Calculated properties

Q: What does r2SCAN give for monoclinic C4 Nb4 Sc1 (space group C2/m)?
A: The volume is 13 Å^3/atom.

When Na3BiO4 (P2/c) is measured, the band gap is 2.61 eV (monoclinic, powder).
Task: estimate the r2SCAN result for Na3BiO4 (space group P2/c).
Answer: calculated bandgap energy 1.7 eV

Q: What does r2SCAN+rVV10 give for triclinic Cu3 Li2 (space group P-1)?
A: The volume is 13 Å^3/atom.

Q: What does Boltzmann equation in the hybrid HSE06 give for cubic Cu3 O4 Sr1 (space group Pm-3n) (temperature: 300)?
A: The average fractional linewidth Γ/ω at T = 300 K from the HSE06 phonon BTE is 2.00 %.

Task: estimate the r2SCAN+rVV10 result for tetragonal Ag1 Hf2 Re1 (space group P4/mmm).
Answer: G 62 GPa and Young's modulus E 164 GPa

Q: What does r2SCAN give for monoclinic Ca1 Li1 Zn1 (space group C2/m)?
A: The B_0 is 27 GPa.

Task: estimate the r2SCAN+rVV10 result for PdInSn2 (space group P4/mmm).
Answer: formation energy per atom 0.0 eV atom⁻¹

Task: estimate the r2SCAN result for the (310) surface of HfTiN (space group Cmmm).
Answer: E_surf 2.2 J/m²

Q: What does r2SCAN give for monoclinic C2 N3 Ti8 (space group C2/m)?
A: The formation energy per atom is -1.3 eV atom⁻¹.

Q: What does r2SCAN give for quartz-type aluminum arsenate?
A: The lattice thermal conductivity along the most conductive direction at 300 K (BTE, r2SCAN) is 6.76 W/m-K.

Task: estimate the r2SCAN+rVV10 result for the (10-3) monoclinic S1 Te1 Tl1 surface (space group P21).
Answer: E_surf 0.2 J/m²

Task: estimate the r2SCAN+rVV10 result for the (100) surface of In2BiAs (space group P-4m2).
Answer: E_surf 0.5 J/m²